First-principles data

[HSEsol] ordered Sn0.5Si0.5O2 (P-421m, no. 113): calculated band gap = 3.9 eV
[HSE06@PBE] AlSb (F-43m, no. 216), biaxial ε∥ = +3%, (111) plane: calculated band gap = 1.2 eV [experimental value: unstrained AlSb (F-43m): band gap = 1.6 eV]